Calculated properties

Sr3Co2O6 (I4/mmm)
functional: PBEsol+U
total magnetic moment per atom: 0.4 μ_B/atom
experimental value: Sr3Co2O6 (R-3c): saturation moment per atom = 0.4091 μB (powder, in a saturating field, SQUID magnetometry)